DFT results

Calculations on cobalt pentlandite (Co₉S₈) (+2% biaxial strain in the (001) plane) with r2SCAN meta-GGA yield a DOS within ~0.4 eV of EF of 0.449 states/eV per atom, a strain energy of 8.277 meV per atom and a direction-averaged in-plane stress σip (positive for tension) of 4.876 GPa.
With PET-OMat-S (machine-learned potential), we obtain for alpha-cristobalite-like CO2 (P41212) (remark: without LO-TO splitting) an ω_max(Γ) of 1225 cm⁻¹. When CO2 (alpha-CO2 (cubic), Pa-3) is measured, the highest zone-centre phonon is 2344 cm⁻¹ (film, 65 K, infrared transmission spectroscopy).
With WC, we obtain for GeSiS4 (I-4) a reciprocal of the direction-averaged inverse hole effective mass of 1.168 mₑ.
Calculations on Ge1 N4 Si2 (Imma) with GLLB-SC yield a computed bandgap of 3.69 eV.
With DFT (PBE), we obtain for Hf1 Nb1 O6 Pb2 (P4/mmm) a mean atomic volume of 14.0 Å³/atom.
Calculations on Mn3 Pt1 Te4 (C2/m) (spins ferromagnetic) with DFT (PBEsol) yield a mean atomic volume of 20.7 Å³/atom.
With GW (G0W0@PBE), we obtain for Al1 As3 In2 (I4̄m2) a computed smallest direct gap of 0.940 eV.
Calculations on K2TaNbS6 (P4/mmm) with SevenNet-l3i5 (machine-learned potential) yield a stiffness matrix element C44 of 21.88 GPa, a Voigt-Reuss-Hill Poisson ratio ν_VRH of 0.315, a longitudinal wave velocity of the polycrystalline aggregate of 5.483 km/s, an isotropic aggregate VS of 2.852 km/s and a θD from elastic constants of 333.7 K.
Calculations on α-NaFeO2-type potassium bismuth disulfide with DFT (PBE) yield a computed bandgap of 1.44 eV. Experimentally, it has a band gap of 1.55 eV (powder, diffuse reflectance).
With DFT (PBEsol), we obtain for monoclinic zirconium oxide (-1% uniaxial strain along [010]) a strain energy of 0.862 meV per atom and a uniaxial stress σ (positive in tension) of -2.280 GPa.
With PBEsol+D3(BJ), we obtain for Al2 Br1 Cl1 Se2 (Pmm2) (+2.4% biaxial strain in the (001) plane) a mean atomic volume of 22.1 Å³/atom.
Calculations on Bi1 Ga1 O3 (I4/mcm) with HSE06 hybrid DFT yield a computed bandgap of 2.46 eV.